Simulation summary

AgLiTe2 (#62) | DFT-HSE06 | computed direct gap E_g^dir 1.32 eV
IrThSb (#216) | DFT-HSE06 | computed direct gap E_g^dir 1.14 eV
GeI2 (P63/mmc) | DFT-HSE06 | computed direct gap E_g^dir 2.81 eV [experimental value: GeI2 (P-3m1): band gap 2.59 eV (optical measurement)]
PbNaF3 (#161) | DFT-HSE06 | computed direct gap E_g^dir 5.78 eV
Ga3Cu2Se4Br3 (#6) | DFT-HSE06 | computed direct gap E_g^dir 1.84 eV
ZrF4 (zirconium(IV) fluoride) (#14) | DFT-HSE06 | computed direct gap E_g^dir 7.88 eV
ScCa2KO4 (#65) | DFT-HSE06 | computed direct gap E_g^dir 5.18 eV
KPt5(CN)11 (C2) | DFT-HSE06 | computed direct gap E_g^dir 4.23 eV | computed electronic band gap E_g with SOC included 3.88 eV
AcBr3 (actinium(III) bromide) (#176) | r2SCAN+rVV10 | computed direct gap E_g^dir 4.54 eV
CoLi2IO6 (#2) | r2SCAN+U | computed direct gap E_g^dir 1.61 eV
ZnGa2GeN4 (I-42m) | DFT-HSE06 | computed direct gap E_g^dir 3.00 eV | mass density 6.10 g/cc | energy relative to competing phases 9 meV per atom [experimental value: ZnGa2GeN4 (alloy, P63mc): band gap 3.02 eV]
Cs2SnO3 (cesium stannate) (#63) | DFT-HSE06 | computed direct gap E_g^dir 4.18 eV
Lu2S2BrCl (Pmm2) | DFT-HSE06 | computed direct gap E_g^dir 3.86 eV
3R-copper scandium oxide | DFT-r2SCAN | computed direct gap E_g^dir 2.47 eV [experimental value: optical gap 3.88 eV (3-layer polytype, powder, UV-vis absorption spectra)]
matlockite-type barium fluoride iodide (#129) | DFT-HSE06 | computed direct gap E_g^dir 5.06 eV
ZnLiRbO2 (#119) | DFT-HSE06 | computed direct gap E_g^dir 4.03 eV
vacancy-ordered double perovskite caesium hafnium chloride | DFT-HSE06 | computed direct gap E_g^dir 5.53 eV | computed electronic band gap E_g with SOC included 5.44 eV [experimental value: optical gap 5.6 eV (powder, photoluminescence excitation maximum of the intrinsic 375 nm emission)]
Ca4Mg3H14 (P-62m) | DFT-HSE06 | computed direct gap E_g^dir 4.29 eV
KTeSe (#15) | DFT-HSE06 | computed direct gap E_g^dir 1.26 eV
sulvanite Cu3NbSe4 (P-43m) | DFT-HSE06 | computed direct gap E_g^dir 2.74 eV [experimental value: smallest direct gap 2.45 eV (powder, optical absorption)]
LiTe2Cl3 (#12) | DFT-HSE06 | computed direct gap E_g^dir 1.38 eV
α-dipotassium ditelluride | DFT-HSE06 | computed direct gap E_g^dir 1.72 eV
SnBaP2S6 (#4) | DFT-HSE06 | computed direct gap E_g^dir 3.37 eV | computed electronic band gap E_g with SOC included 3.33 eV
LiCrO2 (lithium chromite) (#123) | r2SCAN+U | computed direct gap E_g^dir 1.39 eV